Compound	Symmetry	Case	Theory	Remark	Result	observed
hexagonal WMo2Ru3 intermetallic	No. 187	(11-20) face, slab thickness = 8.2 Å	GAM	-	work function 4.01 eV	-
CsRb2MgBr5	Immm	(100) surface, 7.9 Å film	LDA	-	EA 2.10 eV	-
FeCo3Ni4	R3m	(11-20) surface, 6.1 Å film	MEAM (force field)	-	surface energy 2.07 J/m2	-
Ag5Al	P4/mmm	neutral Al-on-Ag antisite (site 3 of 3), 24-atom cell	SG4	-	density of states within about 0.4 eV of the Fermi energy 0.256 states/eV per atom	-
monoclinic francium zinc telluride Fr2Zn2Te3	No. 12	-	PET-MAD-S 1.6 (machine-learned potential)	-	compression modulus 18 GPa	-
trigonal lithium strontium chromium fluoride LiSrCrF6	No. 149	neutral F interstitial (F_{i}), relative to the pure elements, supercell of 27 atoms	HSE06	doubtful: it includes the strain energy of another functional's geometry	formation enthalpy 0.25 eV	-
orthorhombic zirconium nickel silicide ZrNiSi(100) slab	No. 44	slab thickness = 5.9 Å	MS1	-	density of states within about 0.2 eV of the Fermi energy 0.724 states/eV per atom	-
cubic calcium fluoride	No. 225	-	PBEsol	-	compression modulus 87 GPa	bulk modulus = 86 GPa (from measured single-crystal elastic constants)
rhombohedral magnesium iodide	No. 166	sheet, 2 ML	r2SCAN+rVV10	-	cleavage energy 0.19 J/m2	-
monoclinic magnesium silver fluoride MgAgF4(001) slab	No. 14	slab thickness = 13.5 Å	SevenNet-0 (machine-learned potential)	-	surface energy 0.40 J/m2	-
chalcopyrite magnesium germanium arsenide	-	B substitutional on Ge (BGe), site fraction 1/8	PBEsol	-	computed maximum bandgap in the neighbourhood of the Fermi energy 0.794 eV; computed energy gap between occupied and unoccupied states 0.000 eV	-
monoclinic Fe6CoPtNi4 intermetallic	No. 8	neutral vacancy on the Fe sublattice (VFe) (site 6 of 6), supercell of 36 atoms	r2SCAN+rVV10	-	density of states within about 0.4 eV of the Fermi energy 0.710 states/eV per atom; spin polarisation near the Fermi level -61.66 %; net spin magnetic moment per cell 64.23 Bohr magnetons; largest on-site spin moment 3.137 Bohr magnetons	-
triclinic HgHI	No. 1	sheet, 1L	rev-vdW-DF2	-	EA 4.65 eV	-
tetragonal manganese disilicide(001) slab	No. 139	slab thickness = 14.6 Å	PBEsol	-	magnetization M 0.15 μB per atom	-
monoclinic indium gallium antimonide In2GaSb3	No. 8	neutral vacancy on the Ga sublattice (VGa), relative to the pure elements, supercell of 30 atoms	PET-OMat-S (machine-learned potential)	-	formation enthalpy 1.91 eV	-
triclinic bismuth nitride BiN9	No. 2	neutral vacancy on the Bi sublattice (VBi), supercell of 40 atoms	HSE06+D3(BJ)	-	computed maximum bandgap in the neighbourhood of the Fermi energy 2.196 eV; computed energy gap between occupied and unoccupied states 0.647 eV; net spin magnetic moment per cell 3 Bohr magnetons; largest on-site spin moment 0.241 Bohr magnetons	-
2H-barium nickelate	-	Fe substitutional on Ni (FeNi), site fraction 1/6	PBEsol	-	substitution energy -1.50 eV	-
tetragonal silver iron sulfide	No. 122	-	PBE0	-	computed maximum bandgap in the neighbourhood of the Fermi energy 2.591 eV; computed energy gap between occupied and unoccupied states 2.591 eV; largest on-site spin moment 3.759 Bohr magnetons	AgFeS2 (I-42d): band gap = 0.88 eV (nanostructure, optical measurements on nanowire ensembles)
monoclinic ordered Ge0.75Si0.25C	No. 6	-	SG4	-	density of states within about 0.4 eV of the Fermi energy 0.234 states/eV per atom	-
monoclinic Mg4Ni5Sn6 intermetallic	No. 8	neutral vacancy on the Mg sublattice (VMg) (site 4 of 4), relative to the pure elements, supercell of 45 atoms	r2SCAN+rVV10	-	formation enthalpy 2.19 eV	-
Mg3RhCu2	P-3m1	(10-10) surface, 7.6 Å film	r2SCAN+D3(BJ)-ATM	-	density of states within about 0.2 eV of the Fermi energy 0.337 states/eV per atom	-
Ga2AlN2P	Imm2	(100) surface, 6.8 Å film	HISS	-	computed bandgap energy 3.34 eV	-
Mg2Sc3Ni2 intermetallic	-	(110) film, ≈11-Å-thick layer with the outermost Mg substituted by Li, indices in the ordered crystal's lattice basis	HSEsol	-	computed bandgap energy 0.00 eV	-
orthorhombic ordered In0.6Ga0.2Al0.2Sb(100) slab	No. 44	slab thickness = 4.5 Å	r²SCAN	-	surface energy 0.41 J/m2	-